With rVV10, we obtain for a neutral Ga-site vacancy (site 1 of 3) in In3Ga3Se5Te (P3m1) (supercell size: 48 atoms, reference: pure elements) a formation energy of 2.0 eV.

With r²SCAN, we obtain for the (110) surface of Pd4AuSn (C2/m) (3.6 Å film) a workfunction of 4.6 eV.

With HSE06, we obtain for aluminium arsenide a calculated largest energy gap near the Fermi level of 2.094 eV and a calculated occupied-unoccupied gap of 2.094 eV. In the lab, it shows a band gap of 2.16 eV.

Calculations on Mn replacing Cd (site 3 of 3) in ordered Mg0.4Cd0.6S0.8Se0.2 (R3m) (8.33% Mn-doped) with HSE06 yield a calculated largest energy gap near the Fermi level of 2.153 eV, a calculated occupied-unoccupied gap of 2.153 eV, a net spin magnetisation per cell of 5 μB and a maximum spin magnetic moment on a single atom of 4.497 μB.